We ran DFT (PBEsol) on wurtzite AlP (P63mc) and found that its theoretical maximum gap around the Fermi energy is 1.819 eV and its theoretical HOMO-LUMO gap is 1.819 eV. When AlP (F-43m) is measured, the band gap is 2.45 eV (300 K, indirect absorption edge). We ran BLYP on O substituting for F in Cs2TiF6 (P-3m1) (5.56% O) and found that its net μ_spin per cell is 1 μB and its highest spin moment of any atom is 0.929 μB. When Al5P4As (I-4) is calculated with PET-OMAD-S+D3(BJ) (machine-learned potential), the lowest optical phonon frequency at Γ (imaginary shown as negative) is 126.5 cm^-1. When Y3BiO4Se2 (Amm2) is calculated with DFT (PBEsol), the elastic-constant Debye temperature TD is 294.3 K. When the (11-20) surface plane of trigonal WSiC2 (P3m1) (9.3-Å-thick slab) is calculated with r2SCAN meta-GGA, the electronic density of states near the Fermi level (within about 0.2 eV) is 0.327 states/eV per atom. We ran DFT (PBE) on monoclinic Cd2HgZn2Se4S (Cm) and found that its mass density is 5.660 g cm⁻³, its mean nearest-neighbour (NN) spacing is 2.528 Å, its unit cell dimension a is 13.94 Å, its b lattice parameter is 4.196 Å, its length of lattice vector c is 10.38 Å and its lattice parameter β (conventional cell) is 119.1 deg. When the As_Pb defect in tetragonal In4Sn3Pb (I-42m) (on 1 of 4 sublattice sites) is calculated with DFT (PBEsol), the unit cell dimension a is 8.228 Å, the length of lattice vector c is 6.302 Å, the average bond length at the dopant site (6 nearest neighbors) is 2.902 Å and the change in cell volume per atom is -1.673 %. We ran PBE+D3(BJ) on a nanosheet of hexagonal MoSTe (P63mc) (2L) and found that its cleavage energy Ecl is 0.8 J/m². We ran DFT (PBEsol) on the (111) surface plane of L12 MnNi3 (8.2-Å-thick slab) and found that its electronic density of states near the Fermi level (within about 0.2 eV) is 1.134 states/eV per atom, its spin polarisation of the electronic states near the Fermi level is -25.59 % and its highest spin moment of any atom is 3.633 μB. We ran DFT (PBEsol) on rhombohedral BiAlO3 and found that its unit cell dimension a is 5.362 Å, its length of lattice vector c is 13.25 Å, its mass density is 8.575 g cm⁻³, its mean nearest-neighbour (NN) spacing is 1.974 Å and its shortest interatomic distance d_min is 1.882 Å. When it is measured, a = 5.375, c = 13.391 Å (powder) and the density is 8.201 g/cm³ (perovskite, from unit-cell volume). We ran SevenNet-0 (machine-learned potential) on the V_O⁰ defect (next to 1 Ge and 2 Sn) in monoclinic Sn2GeSiO8 (C2/m) (pure-element reservoirs, 36-atom supercell) and found that its formation energy is 3.9 eV. When the Mn_Co⁰ defect (next to 2 Fe, 2 Mn and 4 Si) in tetragonal MnFe2Co6Si3 (I4/mmm) (24 atoms per supercell) is calculated with DFT (PBE), the average outward displacement of the defect's nearest neighbors is -0.006 Å and the maximum displacement of a host atom from its unrelaxed position is 0.013 Å.